{"compound": "rhombohedral CaReF6", "space_group": "R-3, #148", "system": "-1.6% uniaxial strain along [0001]", "method": "GGA-PBEsol", "remark": "doubtful: the cell may not be fully relaxed", "computed band gap [eV]": 1.56}
{"compound": "orthorhombic CrMoPt2Ni12", "space_group": "Cmmm, #65", "system": "+4.5% shear strain between [001] and [010]", "method": "GGA-PBEsol", "computed band gap [eV]": 0.00}
{"compound": "tetragonal Pb2TeS", "space_group": "P4/mmm, #123", "method": "optB88-vdW", "remark": "doubtful: the gap is so narrow that the bands may be crossed or inverted", "computed band gap [eV]": 0.14}
{"compound": "orthorhombic TiTa3B4", "space_group": "Pmm2, #25", "method": "HSE", "computed band gap [eV]": 0.00}
{"compound": "La2FeCoO6", "space_group": "R-3", "system": "-2.25% uniaxial strain along [0001]", "method": "B3PW91", "computed band gap [eV]": 2.99}
{"compound": "Cd4Mg3S6Se", "space_group": "R3m", "method": "HSE", "computed band gap [eV]": 2.61}
{"compound": "triclinic CsGeTaS5", "space_group": "P-1, #2", "system": "+3.6% biaxial strain in the (001) plane", "method": "PBE0", "computed band gap [eV]": 2.76, "observed": "unstrained CsGeTaS5 (triclinic): band gap 1.99 eV"}
{"compound": "monoclinic MnAu6Li", "space_group": "C2/m, #12", "method": "GGA-PBEsol", "computed band gap [eV]": 0.00}
{"compound": "CsLaIn2Cl6", "space_group": "R3", "method": "HSE", "computed band gap [eV]": 4.42}
{"compound": "Ge3S2Se2Te2", "space_group": "P3m1", "method": "r2SCAN+rVV10", "computed band gap [eV]": 0.00}
{"compound": "SnTe", "space_group": "F-43m", "method": "HSE", "computed band gap [eV]": 0.35, "observed": "SnTe (rock salt, Fm-3m): band gap 0.18 eV"}
{"compound": "NbRu5Ge4", "space_group": "P4/mmm", "method": "HSE", "computed band gap [eV]": 0.00}
{"compound": "orthorhombic silicon monoselenide", "space_group": "Imma, #74", "method": "r2SCAN+D3(BJ)", "computed band gap [eV]": 0.23}
{"compound": "monoclinic C5H12N2S", "space_group": "P21/c, #14", "method": "HSEsol", "computed band gap [eV]": 5.02}
{"compound": "tetragonal yttrium vanadate", "space_group": "I41/amd, #141", "system": "+2% biaxial strain in the (100) plane, other dimensions held", "method": "HSE", "computed band gap [eV]": 4.49, "observed": "YVO4 (I41/amd): optical gap 3.78 eV (at an unstated temperature, by optical absorption, on a single crystal)"}
{"compound": "orthorhombic Co4Pd3Cu", "space_group": "Immm, #71", "method": "r²SCAN", "computed band gap [eV]": 0.00}
{"compound": "β-dimolybdenum nitride", "system": "+1.2% shear strain between [110] and [001]", "method": "vdW-DF", "computed band gap [eV]": 0.00, "observed": "unstrained Mo2N (phase not stated): band gap 0 eV (a metal, no gap)"}
{"compound": "rhombohedral GdOH", "space_group": "R-3m, #166", "system": "on the lattice of AcOH", "method": "r2SCAN+SOC", "computed band gap [eV]": 2.81}
{"compound": "ilmenite-type ZnSnO3", "space_group": "R-3", "system": "+0.75% shear strain between [11-20] and [0001]", "method": "LDA", "computed band gap [eV]": 1.46, "observed": "unstrained ZnSnO3 (R-3): band gap 3.7 eV (powder, optical absorption)"}
{"compound": "monoclinic SrLaSn4", "space_group": "P2/m, #10", "method": "HSE", "computed band gap [eV]": 0.00}
{"compound": "rhombohedral In2Al3N3P2", "space_group": "R3m, #160", "method": "r²SCAN", "computed band gap [eV]": 0.00}
{"compound": "trigonal W3S2Se2Te2", "space_group": "P3m1, #156", "system": "at 0.5 GPa", "method": "rev-vdW-DF2", "computed band gap [eV]": 0.54}
{"compound": "Sc3Cu4", "space_group": "I4/mmm", "system": "-0.8% biaxial strain in the (001) plane", "method": "HISS", "computed band gap [eV]": 0.00}
{"compound": "A15 V3Al", "system": "+1.5% biaxial strain in the (001) plane, other dimensions held", "method": "MS2", "computed band gap [eV]": 0.00, "observed": "unstrained V3Al (A15, Pm-3n): band gap 0 eV (a metal, no gap)"}